Task: estimate the r2SCAN result for L12 Ni3Ge (under 8 GPa) (remark: doubtful).
Answer: electron-phonon coupling constant λ 0.112 and electrons' mean free path at 300 K 10.70 nm

Task: estimate the r2SCAN result for B2 MgY (space group Pm-3m).
Answer: electron-phonon coupling constant λ 0.387 and electrons' mean free path at 300 K 4.069 nm

Task: estimate the r2SCAN result for Pt (space group Fm-3m) (+1.5% uniaxial strain along [110]).
Answer: electron-phonon coupling constant λ 0.707 and electrons' mean free path at 300 K 5.024 nm
Experiment gives unstrained Pt (Fm-3m) an electron–phonon coupling constant of 0.6 (empirical, from tunnelling, Tc and specific heat).

Task: estimate the PBEsol result for Zr4CN3 (space group Pm-3m) (same cell size and shape as Ti4CN3).
Answer: electron-phonon coupling constant λ 0.423 and electrons' mean free path at 300 K 14.37 nm

Q: What does PBEsol give for Al ((110) plane strained biaxially by +1%, remaining dimensions unchanged)?
A: The electron-phonon coupling constant λ is 0.435 and the electrons' mean free path at 300 K is 21.43 nm.
Experimentally, unstrained Al (Fm-3m) has an electron–phonon coupling constant of 0.38 (by McMillan's formula, inverted McMillan formula from Tc and the Debye temperature).

Task: estimate the PBEsol result for B2 RuGa (space group Pm-3m) (at 3 GPa).
Answer: electron-phonon coupling constant λ 0.535 and electrons' mean free path at 300 K 5.934 nm

Task: estimate the PBEsol result for B2 TiRu (space group Pm-3m).
Answer: electron-phonon coupling constant λ 0.140 and electrons' mean free path at 300 K 34.08 nm

Task: estimate the PBEsol result for CsCl-type RhMg (space group Pm-3m).
Answer: electron-phonon coupling constant λ 0.184 and electrons' mean free path at 300 K 16.12 nm

Task: estimate the PBEsol result for C54 NbSi2.
Answer: electron-phonon coupling constant λ 0.367 and electrons' mean free path at 300 K 8.273 nm

Q: What does PBEsol give for V2Mo (space group Fd-3m) (same cell size and shape as TaV2)?
A: The electron-phonon coupling constant λ is 0.372 and the electrons' mean free path at 300 K is 6.558 nm.

Task: estimate the r2SCAN result for rock-salt ScP (space group Fm-3m).
Answer: electron-phonon coupling constant λ 0.102 and electrons' mean free path at 300 K 33.76 nm

Q: What does r2SCAN give for Au ((110) in-plane biaxial strain of +1.5%)?
A: The electron-phonon coupling constant λ is 0.223 and the electrons' mean free path at 300 K is 28.53 nm.
In experiments on unstrained Au (Fm-3m), the electron–phonon coupling constant is 0.13 (femtosecond pump-probe reflectivity).

Task: estimate the PBEsol result for AuMg (space group Pm-3m) (same cell size and shape as MgPd).
Answer: electron-phonon coupling constant λ 0.267 and electrons' mean free path at 300 K 24.78 nm

Task: estimate the PBEsol result for K (space group Im-3m) (-2% [110] uniaxial strain).
Answer: electron-phonon coupling constant λ 0.129 and electrons' mean free path at 300 K 36.48 nm
In experiments on unstrained K (Im-3m), the electron–phonon coupling constant is 0.11 (point-contact (transport-like) lambda, free-electron model, point-contact spectroscopy).

Task: estimate the r2SCAN result for fluorite-type Al2Au.
Answer: electron-phonon coupling constant λ 0.352 and electrons' mean free path at 300 K 18.35 nm

Task: estimate the r2SCAN result for rock-salt ScS (space group Fm-3m).
Answer: electron-phonon coupling constant λ 0.916 and electrons' mean free path at 300 K 2.599 nm
In the lab, it shows an electron–phonon coupling constant of 0.61 (rocksalt, ceramic, by McMillan's formula, specific heat with McMillan formula).

Task: estimate the r2SCAN result for B1 LaTe (under 1.5 GPa) (remark: doubtful).
Answer: electron-phonon coupling constant λ 0.482

Task: estimate the PBEsol result for fluorite-type CoSi2 (under 8 GPa).
Answer: electron-phonon coupling constant λ 0.355 and electrons' mean free path at 300 K 11.97 nm

Task: estimate the r2SCAN result for fluorite-type In2Au.
Answer: electron-phonon coupling constant λ 0.406 and electrons' mean free path at 300 K 15.29 nm

Task: estimate the PBEsol result for Al5NbTi2 (space group P4/mmm) (remark: doubtful).
Answer: electron-phonon coupling constant λ 0.223

Task: estimate the r2SCAN result for AuCu3-type Sn3Y.
Answer: electron-phonon coupling constant λ 1.279 and electrons' mean free path at 300 K 3.681 nm

Task: estimate the r2SCAN result for MoZr (space group Pm-3m) (same cell size and shape as TiMo) (remark: doubtful).
Answer: electron-phonon coupling constant λ 1.882 and electrons' mean free path at 300 K 2.420 nm

Q: What does PBEsol give for rock-salt LaS (space group Fm-3m)?
A: The electron-phonon coupling constant λ is 0.349 and the electrons' mean free path at 300 K is 8.066 nm.

Q: What does r2SCAN give for γ-VH2 (space group Fm-3m)?
A: The electron-phonon coupling constant λ is 0.354 and the electrons' mean free path at 300 K is 5.068 nm.

Task: estimate the r2SCAN result for CsCl-type InPd.
Answer: electron-phonon coupling constant λ 0.491 and electrons' mean free path at 300 K 9.515 nm

Q: What does r2SCAN give for cubic Laves phase Rh2Y?
A: The electron-phonon coupling constant λ is 0.287 and the electrons' mean free path at 300 K is 6.705 nm.